First-principles data

Compound & Symmetry & System & Method & Remark & Result & observed \\
\hline
orthorhombic Au$_2$S$_3$ & Fdd2, No. 43 & (010)-oriented surface, 10.8 Å thick layer & PBE & - & electron affinity 4.9 eV & - \\
trigonal InAl$_2$N$_3$ & P3m1, No. 156 & - & vdW-DF-C09 & - & computed largest eigenvalue gap in the neighborhood of the Fermi level 1.139 eV; computed ε(lowest unoccupied) − ε(highest occupied) 1.139 eV & - \\
rhombohedral PbSnTe$_2$ & R$\bar{3}$m, No. 166 & (11$\bar{2}$0)-oriented surface, 9.2 Å thick layer & PBE & - & average nearest-neighbor distance 3.014 Å; slab thickness between the outermost nuclei 7.107 Å; shortest interatomic distance 2.989 Å & - \\
monoclinic ordered SnS$_{0.5}$Se$_{0.5}$ & P2$_1$/m, No. 11 & 2D form, thickness 1 layer & HSE03 & - & computed energy gap 1.3 eV & - \\
trigonal AuCuSn$_2$ & P$\bar{3}$m1, No. 164 & (11$\bar{2}$0)-oriented surface, 8.6 Å thick layer & PBEsol & - & vacuum work function 4.5 eV & - \\
trigonal In$_6$P$_3$Sb$_2$As & P31m, No. 157 & - & PBEsol & - & ρ 5.299 g cm⁻³; average nearest-neighbor distance 2.605 Å; a-axis length 7.477 Å; unit-cell edge length c 7.120 Å; As–neighbour distance averaged over the 4 closest atoms 2.609 Å; Sb–neighbour distance averaged over the 4 closest atoms 2.772 Å & - \\
trigonal GeSi$_3$C$_3$Sn & P3m1, No. 156 & neutral point defect $\mathrm{C_{Si}}$ (site 1 of 3), 32-atom simulation cell, with respect to the elemental phases & SevenNet-l3i5 (machine-learned potential) & - & defect formation enthalpy ΔH$_f$ 3.2 eV & - \\
epsilon-FeSi-type NiSi & - & - & MACE-MPA-0 (machine-learned potential) & - & volume 11 Å3/atom & NiSi (Pnma): volume 12.15 Å³/atom (diffraction) \\
α-PtO$_2$ & P$\bar{3}$m1, No. 164 & - & GLLB-SC & - & direction-averaged hole mass m$_h$ (harmonic mean) 2.260 m_0 & - \\
BiInSe2Te & R3m & sheet, 3 layers & PBE+D3(BJ) & doubtful & electron affinity 5.0 eV & - \\
tetragonal FeCu & P4/mmm, No. 123 & - & EAM (force field) & - & G$_H$ 34.03 GPa; Hill-averaged Young's modulus 93.43 GPa; VRH Poisson's ratio 0.373; longitudinal acoustic velocity (polycrystalline average) 4.504 km/s; isotropic aggregate V$_S$ 2.029 km/s; θ$_D$ from the mean sound velocity 297.6 K & - \\
orthorhombic Hf$_2$NbTi$_2$C$_5$ & Imm2, No. 44 & - & SCAN & doubtful: it includes the strain energy of another functional's geometry & ΔH$_f$ -1.0 eV per atom & - \\
In6P5As & C222 & Ge substituting for P (site 1 of 3), 10% Ge & PBEsol & doubtful & net magnetic moment of the simulation cell (spin only) 0.203 Bohr magnetons; maximum site-projected spin moment 0.024 Bohr magnetons & - \\
In2AlPAs2 & Cm & - & PBE & - & computed E$_g$ (direct) 0.460 eV & - \\
HfTiSe4 & P-3m1 & neutral Ti vacancy, 24-atom cell & PBE+D3(BJ) & - & average DOS within approximately ±0.4 eV of the Fermi level 0.403 states/eV per atom & - \\
monoclinic In$_5$GaAs$_6$ & Cm, No. 8 & (010)-oriented surface, 6.5 Å thick layer & LDA & - & IP 5.1 eV & - \\